Calculated properties

Calculations on Ba2NaRuO6 (Fm-3m) with r2SCAN meta-GGA yield a density of states within about 0.2 eV of the Fermi energy of 0.423 states/eV per atom, a spin polarization near EF of 95.56 % and a maximum local spin moment of 0.543 μB.

Calculations on AuTlSe2 (I-4m2, tetragonal) with r2SCAN meta-GGA yield a density of states within about 0.2 eV of the Fermi energy of 0.732 states/eV per atom and a mean Fermi velocity ⟨vF⟩ of 3.958 10⁵ m/s.

With DFT-LDA, we obtain for Ti2TaRu3 (P4/mmm, tetragonal) a density of states within about 0.2 eV of the Fermi energy of 0.526 states/eV per atom.

With r2SCAN meta-GGA, we obtain for rutile WO2 (P42/mnm) a softest optical mode frequency at q = 0 (negative if unstable) of 132.4 cm⁻¹.

With DFT-LDA, we obtain for Ca3SbVO7 (I4mm, tetragonal) (remark: doubtful: it includes the strain energy of another functional's geometry) an enthalpy of formation of -2.57 eV/atom.

Calculations on Na2CoGeO4 (Pmn21, orthorhombic) (ISPIN = 1) with DFT (PBEsol) yield a lattice parameter along the a axis of 6.628 Å, a b of 6.026 Å, a lattice parameter c of 5.220 Å, a mass density of 3.848 g cm⁻³ and a mean NN distance of 1.910 Å.

With MEAM (force field), we obtain for Ni2Cu3 (I4/mmm, tetragonal) (+3% uniaxial deformation along [110], cell otherwise fixed) an energy relative to the unstrained structure of 6.325 meV atom⁻¹ and a uniaxial stress (tension positive) of 5.759 GPa.

With PBEsol+D3(BJ), we obtain for NaAsSe2 (R-3m, rhombohedral) (remark: doubtful) a hole effective mass (harmonic mean over directions) of 0.771 mₑ.

Calculations on HfSeTe (P2/m, monoclinic) (-2.4% strain applied along the [100] axis) with MACE-MPA-0+D3(BJ) (machine-learned potential) yield a softest optical mode frequency at q = 0 (negative if unstable) of 53.49 cm⁻¹.

With DFT (PBE), we obtain for Mg5HgSe2Te4 (P3m1) an elastic modulus C13 of 25.00 GPa, an elastic modulus C33 of 58.48 GPa, an elastic modulus C44 of 11.61 GPa, a Poisson's ratio (Voigt–Reuss–Hill average) of 0.341, a longitudinal acoustic velocity (polycrystalline average) of 3.564 km s⁻¹ and a transverse wave speed cT in a polycrystalline solid of 1.751 km s⁻¹.

Calculations on a sheet of Sn2SSe with AM05 yield a conduction band minimum below the vacuum level of 3.29 eV.

With MS2, we obtain for InAl2P3 (Pmm2, orthorhombic) a calculated E_gap of 1.75 eV.

Calculations on ordered In0.5Ga0.5Se0.5Te0.5 (Cm, monoclinic) ((100) plane strained biaxially by -0.5%) with MACE-MPA-0 (machine-learned potential) yield a cell volume per atom of 26.1 Å³ per atom.

Experimentally, unstrained Ti4AlN3 (P63/mmc) has a highest zone-centre phonon of 592 cm⁻¹ (300 K, Raman scattering). With PET-MAD-S 1.6 (machine-learned potential), we obtain for 413 MAX phase Ti4AlN3 ((0001) plane strained biaxially by +2%) (remark: without LO-TO splitting) a maximum zone-center phonon frequency (no LO-TO splitting) of 578 cm⁻¹.

With AM05, we obtain for Fe2Pt3Ni3 (P4mm, tetragonal) (+2% uniaxial deformation along [001], cell otherwise fixed) a density of states within about 0.2 eV of the Fermi energy of 0.871 states/eV per atom, a spin polarization near EF of -56.48 % and a maximum local spin moment of 3.025 μB.

Calculations on ordered Ta0.5Nb0.5P (Cm, monoclinic) with PW91 (remark: doubtful: it includes the strain energy of another functional's geometry) yield an enthalpy of formation of -0.99 eV/atom.

With DFT (PBE), we obtain for a sheet of CuI an electron effective mass m* of 0.35 mₑ.

Calculations on ordered Mg0.25Cd0.25Zn0.5O (Pm, monoclinic) ((100) plane strained biaxially by +3%) with PET-OMat-S (machine-learned potential) yield a cell volume per atom of 13.5 Å³ per atom.

With DFT (PBEsol), we obtain for Sn7Si5 (P3m1) a lattice parameter along the a axis of 4.248 Å, a lattice parameter c of 21.46 Å, a mass density of 4.808 g cm⁻³, a mean NN distance of 2.588 Å, a distance from tin to the closest atom in its first coordination shell of 2.599 Å and a longest Sn–neighbour distance in the first coordination sphere of 2.785 Å.

With GFN1-xTB (tight binding), we obtain for MoPtS4 (P-6m2, hexagonal) (remark: doubtful: it relaxed to a cell whose proportions differ from the given one's by over 8%) a cell volume per atom of 17.1 Å³ per atom.

As measured, PbTiO3 (P4mm) has a = 3.9, c = 4.142 Å (tetragonal perovskite, 298 K, X-ray powder diffraction). With rVV10, we obtain for macedonite (lead titanium oxide) (remark: doubtful) a lattice parameter c of 4.455 Å.

Calculations on La2ScTiO6 (P4/mmm, tetragonal) with DFT (PBE) (remark: doubtful) yield a maximum local spin moment of 0.285 μB.

With r2SCAN meta-GGA, we obtain for SrMnV3O10 (P-1, triclinic) a net magnetic moment μ of 0.27 μ_B/atom.

Calculations on CoNi (Fd-3m, cubic) with r2SCAN+rVV10 (remark: doubtful: it includes the strain energy of another functional's geometry) yield a ΔE vs. R-3m order of 2.548 meV atom⁻¹.